First-principles data

## TiSTe (P-3m1), on the lattice of MoSTe
PBE+D3(BJ) results
density of states within about 0.2 eV of the Fermi energy: 1.026 states/eV per atom
largest local spin magnetic moment μ_spin: 0.001 μ_B

## face-centered cubic palladium
DFT (PBEsol) results
density of states within about 0.2 eV of the Fermi energy: 2.120 states/eV per atom
average vF: 2.958 10⁵ m/s
isotropic shear modulus μ (Hill approximation): 53.21 GPa
isotropic Young's modulus in the Voigt–Reuss–Hill (VRH) scheme: 146.8 GPa
elastic stiffness c11: 245.6 GPa
elastic stiffness c12: 182.9 GPa
measured: shear modulus = 50 GPa (fcc, 293 K), Young's modulus = 112 GPa, C11 = 227.1 GPa (single crystal, 300 K), C12 = 173.5 GPa (single crystal)

## rhombohedral Ni3CoSi4 (R3)
DFT (PBE) results
density of states within about 0.2 eV of the Fermi energy: 0.269 states/eV per atom

## Mg2AgCd (Fm-3m), -2% uniaxial strain along [111]
PBE+D4 results
density of states within about 0.2 eV of the Fermi energy: 0.273 states/eV per atom
average vF: 12.56 10⁵ m/s